Computed values

compound	space group	system	functional	mean atomic volume [Å3/atom]	measured
LaAg2Al2	I4/mmm	-	HSE06	22	-
Ta4AuSiC2	P-6m2	-	LDA	14	-
VMo4	R-3m	-	r2SCAN	15	-
Ga5Al2As4Sb3	R3m	-	HSE12s	25	-
FrBa2F5	I4/mmm	-	r2SCAN	23	-
K2AcLaS4	P2/m	-	PBEsol	29	-
CaMgAsO4F	C2/c	P = 8 GPa	PBEsol	11	CaMgAsO4F (C2/c) at ambient pressure: volume = 12.11 Å³/atom (diffraction)
SrNiCu2	R3m	-	HSE06	20	-
CS2	Cmce	P = 6 GPa	r²SCAN+D3(BJ)	19	-
Nb2AgC	R-3m	-	r2SCAN	15	-
Ta5Rh	P4/mmm	+2% biaxial strain parallel to (001)	HSE12	18	-
Pt2CuAl	I4/mmm	-	PBEsol	14	-
Sc3Pd2Cu	P4/mmm	-	HSE06	18	-
Sc3Co6CdIn2	C2/m	-	r²SCAN+rVV10	14	-
KNa2POS3	Cm	+3% biaxial strain parallel to (001)	PBEsol	22	-
Y2Cl2I3Br	P1	-	PET-OMat-S+D3(BJ) (machine-learned potential)	38	-
Ti4Bi2Sb5As	Amm2	+1.2% biaxial strain parallel to (010)	r2SCAN	22	-
15R-SiC	-	-	PBEsol	10	SiC (P3m1): volume = 10.34 Å³/atom (diffraction)
Nb4CuIn	I422	-	HSE06	18	-
chalcopyrite MgSiP2	-	uniaxially strained by +3% along [100]	MS-PBEl	21	unstrained MgSiP2 (I-42d): volume = 20.65 Å³/atom (diffraction)
Sc4C2SbP	P-6m2	-	r²SCAN-L	17	-
HfPd2Au	Fmmm	-	vdW-DF2	18	-
In5AlP4Sb2	P3m1	-	LDA	27	-
zincblende SnGe	-	-	HSE06	29	-
In2ZnSiTe4	I-42m	-	BEEF-vdW	32	-
W3MoRu2	P4/mmm	-	HSE06	15	-
Co4CdInGe4	C2/m	-	SG4	15	-
AuAgCl6	P312	-	SCAN+rVV10	23	-
VSe2	R3m	-	HSE06+D3(BJ)	19	-
Sn6STe5	P-3m1	P = 1 GPa	r2SCAN	30	-
InBSb2	R3m	-	SevenNet-l3i5 (machine-learned potential)	24	-
AlAsSiS	P3m1	-	PET-MAD-S 1.6+D3(BJ) (machine-learned potential)	22	-